First-principles data

Task: estimate the vdW-DF3-opt1 result for LiRuZn2 (space group P4/mmm).
Answer: atomic volume 13.0 A^3/atom

Q: What does DFT (LDA) give for tin monoxide (space group Pca2_1)?
A: The atomic volume is 17.5 A^3/atom.
Experiment gives SnO (P4/nmm) a volume of 17.48 Å³/atom (diffraction).

Q: What does DFT-r2SCAN give for Te (space group P3121) (at 2 GPa)?
A: The atomic volume is 32.8 A^3/atom.
As measured, Te (P3121) at ambient pressure has a volume of 34.00 Å³/atom (diffraction).

Task: estimate the r²SCAN+rVV10 result for Br3ClV (space group Pmn2_1) (at 2 GPa).
Answer: atomic volume 27.7 A^3/atom

Q: What does DFT-r2SCAN give for AgCl6IrRb2 (space group I4/m)?
A: The atomic volume is 25.6 A^3/atom.

Task: estimate the DFT-PBEsol result for HgO3Zn2 (space group C2/m).
Answer: atomic volume 11.9 A^3/atom

Task: estimate the optB88-vdW result for H6Na2Pd (space group Fm-3m) (+3% uniaxial strain along [001]).
Answer: atomic volume 10.9 A^3/atom

Q: What does r²SCAN+D3(BJ) give for InS3Sb (space group Cmc2_1) (-2.4% uniaxial strain along [010])?
A: The atomic volume is 23.2 A^3/atom.

Task: estimate the DFT-PBEsol result for zinc telluride.
Answer: atomic volume 27.9 A^3/atom
As measured, it has a volume of 28.22 Å³/atom (diffraction).

Task: estimate the HSE06+D3 result for NaLiH6PtO6 (space group P3).
Answer: atomic volume 8.0 A^3/atom

Q: What does r²SCANh+SOC give for CdSe4TeZn4 (space group R3m) (at 1.5 GPa)?
A: The atomic volume is 24.3 A^3/atom.

Q: What does BEEF-vdW give for Ge3MoSiTi (space group C2) (-2.25% biaxial strain in the (010) plane)?
A: The atomic volume is 14.9 A^3/atom.

Q: What does DFT-HSE06 give for Ag3Pd5 (space group Cmmm) (+1.6% uniaxial strain along [010])?
A: The atomic volume is 15.9 A^3/atom.

Q: What does DFT-HSE06 give for PdSnTe (space group F-43m)?
A: The atomic volume is 24.5 A^3/atom.

Task: estimate the HSE12 result for AsCu3S4 (space group P-43m) (+3% biaxial strain in the (111) plane).
Answer: atomic volume 19.2 A^3/atom
Experiment gives unstrained AsCu3S4 (Pmn21) a volume of 18.46 Å³/atom (diffraction).

Q: What does DFT-HSE06 give for titanium(III) sulfide (space group Immm)?
A: The atomic volume is 17.0 A^3/atom.

Q: What does vdW-DF-cx give for Au3Bi2KRb2 (space group R-3m) (at 1 GPa)?
A: The atomic volume is 30.9 A^3/atom.

Q: What does DFT-PBEsol give for Cu6InSb (space group P-6m2)?
A: The atomic volume is 13.9 A^3/atom.

Task: estimate the DFT-r2SCAN result for Cd3ZnO4 (space group Cmmm).
Answer: atomic volume 12.4 A^3/atom

Task: estimate the DFT (LDA) result for ordered MgSe0.5Te0.5 (space group P3m1) (-1% biaxial strain in the (0001) plane).
Answer: atomic volume 28.3 A^3/atom

Task: estimate the rVV10 result for Pt2Se7TeZr2 (space group P3m1).
Answer: atomic volume 24.7 A^3/atom

Q: What does DFT-HSE06 give for BaS2Se4Sr5 (space group C2/m)?
A: The atomic volume is 30.6 A^3/atom.

Q: What does DFT-r2SCAN give for F2LuS2Sc (space group Imma)?
A: The atomic volume is 14.6 A^3/atom.

Task: estimate the HISS result for Al3CoRh2 (space group P4/mmm).
Answer: atomic volume 12.6 A^3/atom

Q: What does DFT-r2SCAN give for AuNPtSr2 (space group P4/mmm)?
A: The atomic volume is 22.3 A^3/atom.

Task: estimate the DFT-r2SCAN result for K3S2Sc3SeTe3 (space group Cm).
Answer: atomic volume 28.0 A^3/atom

Task: estimate the DFT-PBEsol result for monoclinic silver carbonate (at 12 GPa).
Answer: atomic volume 10.6 A^3/atom
As measured, Ag2CO3 (P21/m) at ambient pressure has a volume of 12.57 Å³/atom (diffraction).

Task: estimate the DFT-PBEsol result for GeO3Sn (space group R3m).
Answer: atomic volume 11.4 A^3/atom

Q: What does r²SCAN+rVV10 give for Mo3SeTe5 (space group R3)?
A: The atomic volume is 25.3 A^3/atom.

Task: estimate the DFT-PBEsol result for NiPdSi (space group P4_2/mmc).
Answer: atomic volume 13.7 A^3/atom

Q: What does DFT-r2SCAN give for Cd4SSe2Te (space group R3m)?
A: The atomic volume is 29.4 A^3/atom.

Q: What does MEAM (force field) give for nickel monoaluminide (space group Pmmn)?
A: The atomic volume is 12.3 A^3/atom.
As measured, NiAl (Pm-3m) has a volume of 11.96 Å³/atom (diffraction).